Task: estimate the rigid-ion Morse (force field) result for Li4SiGeO6 [Cm, no. 8].
Answer: average volume per atom 10.5 Å³ per atom

Q: What does DFT (PBE) give for MnZnSeS [P3m1, no. 156] ((0001)-plane biaxial strain: +1.6%, cell clamped out of plane)?
A: The calculated energy gap is 0.19 eV.

Task: estimate the GW (G₀W₀@PBEsol) result for cubic strontium titanate [Pm-3m, no. 221] (under biaxial strain of -1.5% in the (111) plane).
Answer: calculated energy gap 3.40 eV
Experiment gives unstrained SrTiO3 (Pm-3m) a band gap of 3.2 eV (298 K).

Task: estimate the PET-OMAD-S (machine-learned potential) result for AlGaInP3 [P3m1, no. 156] (-0.75% strain applied along the [1-100] axis) (remark: without LO-TO splitting).
Answer: highest-frequency Γ mode without LO–TO splitting 427 1/cm

Task: estimate the DFT (PBE) result for CoMn3 [P4/mmm, no. 123] (remark: doubtful).
Answer: D(E) averaged from about 0.2 eV below to about 0.2 eV above EF 0.938 states/eV per atom, mean carrier speed at the Fermi energy 2.170 10⁵ m/s, spin polarization near the Fermi level 69.26 % and maximum local spin moment 2.786 Bohr magnetons

Task: estimate the EAM (force field) result for Co2Fe [R3m, no. 160] ((10-10)-plane biaxial strain: +3%, cell clamped out of plane).
Answer: strain energy per atom 23.88 meV per atom and average in-plane stress (tensile positive) 9.964 GPa

Q: What does DFT (PBEsol) give for Ni3Rh4Fe7 [Pm, no. 6] (with the lattice vectors of Fe7Co4Ni3)?
A: The mean NN distance is 2.430 Å and the mean distance between the rhodium site and the 12 closest atoms is 2.501 Å.

Q: What does DFT (PBEsol) give for lanthanum aluminate (LaAlO3) [P3m1, no. 156]?
A: The average volume per atom is 13.1 Å³ per atom.
In experiments on LaAlO3 (Pm-3m), the volume is 11.11 Å³/atom (diffraction).

Task: estimate the DFT (PBEsol) result for TiGeSi [Fdd2, no. 43] (under biaxial strain of +1.6% in the (001) plane).
Answer: unit-cell parameter a 4.961 Å, unit-cell parameter b 8.768 Å, lattice parameter c 8.326 Å, ρ 5.450 g/cc, mean NN distance 2.609 Å and minimum distance from Ge to its nearest neighbors 2.610 Å

Task: estimate the rSCAN result for AlSc2As3 [P-6m2, no. 187].
Answer: D(E) averaged from about 0.2 eV below to about 0.2 eV above EF 0.165 states/eV per atom

Q: What does DFT (PBE) give for a two-dimensional crystal of chromium tribromide (CrBr3) (biaxial in-plane strain ε = +0.5%)?
A: The CBM depth below vacuum is 4.78 eV.

Q: What does PW91 give for germanium telluride (GeTe) [F-43m, no. 216]?
A: The relative energy vs. the R3m polymorph is 253.7 meV per atom.